Computed values

At the PBE level, Sc2H in P-6m2 shows a maximum local moment m<sub>max</sub> of 0.29 Bohr magnetons, a magnetisation μ<sub>0M</sub> of 0.00 T, an abs((N_↑ − N_↓)/(N_↑ + N_↓)) at E<sub>F</sub> of 0.0 % and a min(E<sub>non</sub>-FM) − E<sub>FM</sub> of -5 meV per magnetic atom.
At the r²SCAN+U level, Co-åkermanite (Ca<sub>2</sub>CoSi<sub>2</sub>O<sub>7</sub>) shows a ρ<sub>calc</sub> of 3.33 g cm⁻³ and a formation energy with respect to competing phases of 15 meV atom⁻¹.
At the r2SCAN level, rhombohedral NiRhZnAl in R3m shows a net magnetization of 0.04 μ_B/atom.
According to r2SCAN, hexagonal LiPt<sub>2</sub>Cu in P6<sub>3</sub>/mmc has a shear modulus G of 65 GPa and a Young's modulus of 171 GPa.
According to r²SCAN+U+rVV10, orthorhombic TlVCl<sub>3</sub> in Pnma has an atomic volume of 24.5 A^3/atom.
According to PBE, trigonal zinc hexafluorozirconate in P-31c has an atomic volume of 15.0 A^3/atom.
At the PBE level, tetragonal Cu<sub>3</sub>SnS<sub>4</sub> in I-42m shows a net magnetization of 0.00 μ_B/atom.
According to r2SCAN, tetragonal Cu<sub>3</sub>AsSe<sub>4</sub> in I-42m has an atomic volume of 21.4 A^3/atom.
According to HSE06, cubic sodium tetrafluoroberyllate in Fd-3m has a computed bandgap of 9.46 eV.
According to r2SCAN, Ni5PtZn2 in P-4m2 has an atomic volume of 11.8 A^3/atom.
According to r2SCAN, cubic BaPdP in P2<sub>1</sub>3 has a heat of formation of -1.11 eV atom⁻¹.
According to r²SCAN+rVV10, tetragonal Na<sub>2</sub>NiF<sub>4</sub> in I4/mmm has a net magnetization of 0.00 μ_B/atom.
According to r²SCAN+rVV10, monoclinic P<sub>2</sub>NBr<sub>7</sub> in C2/m has a net magnetization of 0.00 μ_B/atom.
According to r2SCAN, hexagonal Ti<sub>2</sub>Tl<sub>2</sub>C in P6<sub>3</sub>/mmc has a bulk modulus of 104 GPa.
According to PBEsol, hexagonal CrMnAlC in P6<sub>3</sub>mc has a net magnetization of 0.48 μ_B/atom.
At the r2SCAN level, tetragonal Nb<sub>3</sub>Co<sub>5</sub>B<sub>2</sub> in P4/mbm shows a net magnetization of 0.60 μ_B/atom.
At the r2SCAN level, tetragonal EuNiSi<sub>3</sub> in I4mm shows a maximum local moment m<sub>max</sub> of 6.66 Bohr magnetons, a magnetisation μ<sub>0M</sub> of 0.96 T, an abs((N_↑ − N_↓)/(N_↑ + N_↓)) at E<sub>F</sub> of 30 % and a min(E<sub>non</sub>-FM) − E<sub>FM</sub> of 5 meV per magnetic atom.
According to rev-vdW-DF2, LiHCl2 in P63/mmc has a computed bandgap of 5.49 eV.
According to r²SCAN+U+rVV10, MnVO<sub>3</sub>-I has a heat of formation of -2.33 eV atom⁻¹.
According to r²SCAN+U, trigonal LiNiInF<sub>6</sub> in P321 (remark: the magnetic order is undecided) has a maximum local moment m<sub>max</sub> of 1.75 Bohr magnetons, a magnetisation μ<sub>0M</sub> of 0.07 T and a min(E<sub>non</sub>-FM) − E<sub>FM</sub> of 0.0 meV per magnetic atom.
At the r2SCAN level, hexagonal sodium auride in P6<sub>3</sub>/mmc shows a heat of formation of -0.35 eV atom⁻¹.
At the r2SCAN level, monoclinic Ba<sub>2</sub>Ca(BO<sub>3</sub>)<sub>2</sub> in C2/m shows a heat of formation of -3.10 eV atom⁻¹.
At the HSE06 level, NaLiTiO3 in C2 shows a heat of formation of -2.60 eV atom⁻¹.
At the r2SCAN level, tetragonal KBrF<sub>2</sub> in P4/mmm shows a heat of formation of -1.81 eV atom⁻¹.
At the r2SCAN level, monoclinic BaIn<sub>2</sub>Ge<sub>6</sub> in P2/m shows a heat of formation of -0.17 eV atom⁻¹.
According to r²SCANh, quadruple perovskite CaCu3Fe4O12 in Im-3 has a heat of formation of -1.45 eV atom⁻¹.
At the r²SCAN+rVV10 level, cubic CsRbPa<sub>2</sub>S<sub>6</sub> in Fm-3m shows an atomic volume of 29.0 A^3/atom.
According to r²SCAN+U+rVV10, orthorhombic chromium(II) fluoride in Pbcn has an atomic volume of 12.5 A^3/atom. When CrF2 (P21/c) is measured, the volume is 12.96 Å³/atom (diffraction).
At the r2SCAN level, hexagonal Gd<sub>5</sub>Sn<sub>3</sub> in P6<sub>3</sub>/mcm shows a heat of formation of -0.82 eV atom⁻¹.
At the HSE06 level, trigonal Sr<sub>3</sub>CdTa<sub>8</sub>O<sub>24</sub> in P-31m shows an atomic volume of 14.1 A^3/atom.
According to r2SCAN, rhombohedral Ca<sub>8</sub>NiP in R3m has a ρ<sub>calc</sub> of 1.89 g cm⁻³ and a cohesive energy (E<sub>coh</sub>) of 2.73 eV atom⁻¹.
According to r²SCAN+rVV10, trigonal CsRbTeO<sub>3</sub> in P-3m1 has a heat of formation of -1.67 eV atom⁻¹.